Calculated properties

Calculations on MgMoSe4 (C2/c) with r²SCAN+rVV10 yield a density of 4.930 g/cm³, a mean distance to the nearest neighbour of 2.442 Å, a lattice constant a of 7.422 Å, a lattice constant b of 15.49 Å, a lattice constant c of 6.228 Å and a β of the conventional cell of 124.9 °.
Calculations on Al₄BNAs₄ (R3m) with r2SCAN meta-GGA yield a density of 3.919 g/cm³, a mean distance to the nearest neighbour of 2.180 Å, a lattice constant a of 3.710 Å, a lattice constant c of 46.10 Å and a mean distance from the As site to its first shell of neighbours of 2.328 Å.
With HSE06 hybrid DFT, we obtain for SrLa₂Se₂F₄ (I4/mmm) a density of 5.776 g/cm³, a mean distance to the nearest neighbour of 2.657 Å, a lattice constant a of 4.124 Å, a lattice constant c of 20.26 Å and a mean distance from the Se site to its 9 nearest neighbours of 3.173 Å.
Calculations on CdLa₂ (Cmcm) with DFT (PBEsol) yield a density of 7.017 g/cm³, a mean distance to the nearest neighbour of 3.305 Å, a lattice constant a of 3.807 Å, a lattice constant b of 17.26 Å, a lattice constant c of 5.620 Å and a mean distance from the Cd site to its 12 nearest neighbours of 3.497 Å.
With r2SCAN meta-GGA, we obtain for La2CuNi2 (Immm) a density of 7.787 g/cm³, a mean distance to the nearest neighbour of 2.668 Å, a lattice constant a of 4.443 Å, a lattice constant b of 5.248 Å, a lattice constant c of 8.390 Å and a mean distance from the Cu site to its 4 nearest neighbours of 2.555 Å.
With r2SCAN meta-GGA, we obtain for ordered Mo₂.₅W₀.₅Pt (C2/m) a density of 14.04 g/cm³, a mean distance to the nearest neighbour of 2.670 Å, a lattice constant a of 5.369 Å, a lattice constant b of 8.387 Å, a lattice constant c of 5.587 Å and a β of the conventional cell of 97.90 °.
Calculations on Sc₆Bi₄SeS (C2/m) with r2SCAN meta-GGA yield a density of 6.904 g/cm³, a mean distance to the nearest neighbour of 2.804 Å, a lattice constant a of 7.119 Å, a lattice constant b of 12.36 Å, a lattice constant c of 7.110 Å and a β of the conventional cell of 110.6 °.
Calculations on Lu₂O₂S (P3̄m1) with r2SCAN meta-GGA yield a density of 8.952 g/cm³, a mean distance to the nearest neighbour of 2.331 Å, a lattice constant a of 3.700 Å, a lattice constant c of 6.479 Å and a mean distance from the Lu site to its 4 nearest neighbours of 2.219 Å. In the lab, it shows a density of 8.9 g/cm³ and a = 3.709, c = 6.486 Å (La2O3 type).
Calculations on MgCrO₄ (Cmcm) with r2SCAN meta-GGA yield a density of 3.219 g/cm³, a mean distance to the nearest neighbour of 1.720 Å, a lattice constant a of 5.498 Å, a lattice constant b of 8.318 Å, a lattice constant c of 6.330 Å and a mean distance from the Cr site to its 4 nearest neighbours of 1.657 Å. Experimentally, it has a = 5.497, b = 8.368, c = 6.147 Å (diffraction, on the paper's own axes).
Calculations on YC₂ (Cmmm) with r2SCAN meta-GGA (remark: doubtful: the cells may differ in a second way, such as a distortion that only some of them made, so their differences needn't come from the stated change) yield a density of 5.673 g/cm³, a mean distance to the nearest neighbour of 1.884 Å and a mean distance from C to its 3 nearest neighbours of 1.884 Å. When YC2 (CaC2 type, I4/mmm) is measured, the density is 4.528 g/cm³.
With HSE06 hybrid DFT, we obtain for Hf₂Ti₂N₄SO (Amm2) a density of 5.486 g/cm³, a mean distance to the nearest neighbour of 2.002 Å, a lattice constant a of 5.477 Å, a lattice constant b of 5.484 Å, a lattice constant c of 11.22 Å and a mean distance from O to its 2 nearest neighbours of 1.948 Å.
With r2SCAN meta-GGA, we obtain for TiCrNiAl (F4̄3m) a density of 5.503 g/cm³, a mean distance to the nearest neighbour of 2.630 Å, a lattice constant a of 6.073 Å and a mean distance from the Cr site to its 8 nearest neighbours of 2.630 Å.
With HSE06 hybrid DFT, we obtain for CaScPO (Pmma) a density of 2.785 g/cm³, a mean distance to the nearest neighbour of 2.275 Å, a lattice constant a of 6.046 Å, a lattice constant b of 3.986 Å, a lattice constant c of 6.531 Å and a mean distance from Ca to its 2 nearest neighbours of 2.207 Å.
Calculations on K3Ag3Bi2 (R-3m) with r2SCAN meta-GGA yield a density of 5.553 g/cm³, a mean distance to the nearest neighbour of 3.147 Å, a lattice constant a of 6.196 Å, a lattice constant c of 23.18 Å and a mean distance from the Bi site to its 3 nearest neighbours of 2.810 Å.
With r2SCAN meta-GGA, we obtain for BaOsAsO6 (P312) (remark: not the ground state) a density of 6.347 g/cm³, a mean distance to the nearest neighbour of 1.957 Å, a lattice constant a of 5.098 Å and a lattice constant c of 5.795 Å.
Calculations on LiSrP (P6₃/mmc) with r2SCAN meta-GGA yield a density of 3.132 g/cm³, a mean distance to the nearest neighbour of 2.757 Å, a lattice constant a of 4.368 Å, a lattice constant c of 8.057 Å and a mean distance from the Sr site to its 12 nearest neighbours of 3.227 Å.
With r2SCAN meta-GGA, we obtain for YHf₂N₃ (P3̄m1) a density of 10.87 g/cm³, a mean distance to the nearest neighbour of 2.280 Å, a lattice constant a of 3.263 Å, a lattice constant c of 8.085 Å and a mean distance from the Hf site to its 6 nearest neighbours of 2.268 Å.
With DFT (PBEsol), we obtain for ordered BaGe₁.₅Sn₀.₅ (Pmm2) a density of 5.813 g/cm³, a mean distance to the nearest neighbour of 2.891 Å, a lattice constant a of 4.555 Å, a lattice constant b of 4.791 Å, a lattice constant c of 8.001 Å and a mean distance from the Ge site to its 3 nearest neighbours of 2.620 Å.
Calculations on MgHfSiO₅ (Cc) with r2SCAN meta-GGA yield a density of 5.298 g/cm³, a mean distance to the nearest neighbour of 1.762 Å, a lattice constant a of 7.018 Å, a lattice constant b of 8.280 Å, a lattice constant c of 7.362 Å and a β of the conventional cell of 114.3 °.
Calculations on Li₂InAlS₄ (I4̄) with r2SCAN meta-GGA yield a density of 2.771 g/cm³, a mean distance to the nearest neighbour of 2.332 Å, a lattice constant a of 5.637 Å, a lattice constant c of 10.71 Å and a mean distance from S to its 4 nearest neighbours of 2.404 Å.
Calculations on zinc-blende GaAs (F-43m) (+1.5% uniaxial strain along [001]) with r2SCAN meta-GGA yield a density of 5.245 g/cm³, a mean distance to the nearest neighbour of 2.459 Å, a shortest distance from As to its first shell of neighbours of 2.459 Å, a longest distance from As to its first shell of neighbours of 2.459 Å and a mean transverse strain of -0.432 %. Experimentally, unstrained GaAs (F-43m) has a density of 5.32 g/cm³ (semi-insulating).
With r²SCAN+D3(BJ), we obtain for C₂H₃HgClN (P2₁/m) a density of 4.162 g/cm³, a mean distance to the nearest neighbour of 1.440 Å and a mean distance from the Hg site to its first shell of neighbours of 2.337 Å.
Calculations on Ti6In2ON (Fm-3m) with DFT (PBEsol) yield a density of 6.340 g/cm³, a mean distance to the nearest neighbour of 2.241 Å, a lattice constant a of 8.305 Å, a mean distance from N to its 6 nearest neighbours of 2.064 Å and a mean distance from O to its 6 nearest neighbours of 2.089 Å.
With r2SCAN meta-GGA, we obtain for Na₃H₂F (I4/mmm) a density of 1.905 g/cm³, a mean distance to the nearest neighbour of 2.332 Å and a mean distance from Na to its 6 nearest neighbours of 2.356 Å.
With r2SCAN meta-GGA, we obtain for Ca2SnSe2S (Imm2) a density of 4.171 g/cm³, a mean distance to the nearest neighbour of 2.919 Å, a mean distance from S to its 6 nearest neighbours of 2.923 Å and a mean distance from Se to its 6 nearest neighbours of 2.972 Å.
Calculations on BeAg₂GeTe₄ (I4̄2m) with r2SCAN meta-GGA yield a density of 5.807 g/cm³, a mean distance to the nearest neighbour of 2.580 Å, a lattice constant a of 5.941 Å, a lattice constant c of 13.09 Å and a mean distance from Ag to its 4 nearest neighbours of 2.758 Å.
Calculations on MgBaSi (P4/nmm) with DFT (PBEsol) (remark: doubtful) yield a density of 3.786 g/cm³, a lattice constant a of 4.552 Å and a mean distance from the Ba site to its 4 nearest neighbours of 3.218 Å. In experiments on it, the density is 3.76 g/cm³ (anti-PbFCl type, from cell volume, X-ray) and a = 4.61, c = 7.87 Å (diffraction).
With r2SCAN meta-GGA, we obtain for CuO (F4̄3m) (uniaxially strained by -1.2% along [110]) a density of 5.950 g/cm³, a mean distance to the nearest neighbour of 1.932 Å, a shortest distance from Cu to its first shell of neighbours of 1.932 Å, a longest distance from Cu to its first shell of neighbours of 1.932 Å and a mean transverse strain of 0.533 %. In experiments on unstrained CuO (tenorite, C2/c), the density is 6.515 g/cm³ (from X-ray cell).
With HSE06 hybrid DFT, we obtain for Ca2SnSe2S2 (Pbam) a density of 4.073 g/cm³, a mean distance to the nearest neighbour of 2.673 Å, a lattice constant a of 7.302 Å, a lattice constant b of 11.73 Å, a lattice constant c of 4.007 Å and a mean distance from S to its 5 nearest neighbours of 2.778 Å.
With r2SCAN meta-GGA, we obtain for Sc₆OsRu₃Au₂ (I4mm) a density of 9.294 g/cm³, a mean distance to the nearest neighbour of 2.773 Å, a lattice constant a of 4.624 Å, a lattice constant c of 19.34 Å, a mean distance from Ru to its 8 nearest neighbours of 2.775 Å and a mean distance from Os to its 8 nearest neighbours of 2.774 Å.
With r2SCAN meta-GGA, we obtain for Zr₆CuGa (Pm3̄) a density of 6.945 g/cm³, a mean distance to the nearest neighbour of 2.790 Å, a lattice constant a of 5.460 Å and a mean distance from the Cu site to its 12 nearest neighbours of 3.046 Å.
With r2SCAN meta-GGA, we obtain for Zr3FeRh2 (P4/mmm) a density of 8.562 g/cm³, a mean distance to the nearest neighbour of 2.793 Å, a lattice constant a of 3.263 Å, a lattice constant c of 9.752 Å and a mean distance from the Zr site to its 14 nearest neighbours of 3.010 Å.